Computed values

C10H10BCl2F4Mo (Pmmn) by r2SCAN+rVV10 → magnetization M 0.00 μB per atom
cesium nickel tribromide (P63/mmc) by r2SCAN+U+rVV10 → magnetization M 0.00 μB per atom
UIr (Cmcm) by r²SCAN → magnetization M 0.00 μB per atom; vs experiment: UIr (monoclinic, FM1, P21): saturation moment per atom 0.25 μB (ordered moment per U atom)
ZnFe2O4 (R3m) by r2SCAN+U → magnetization M 0.71 μB per atom
orthorhombic gallium ferrite (Pna21) by r2SCAN+U → magnetization M 0.00 μB per atom; vs experiment: saturation moment per atom 0.09 μB (orthorhombic Pc2_1n, ceramic, 5 K, vibrating sample magnetometry)
La4PtN2 (Cmcm) by r²SCAN → magnetization M 0.06 μB per atom
CrRh4IrGa2 (P4/mmm) by r²SCAN → magnetization M 0.00 μB per atom
Tl3Ce3NpSe8 (R-3m) by r2SCAN+rVV10 → magnetization M 0.40 μB per atom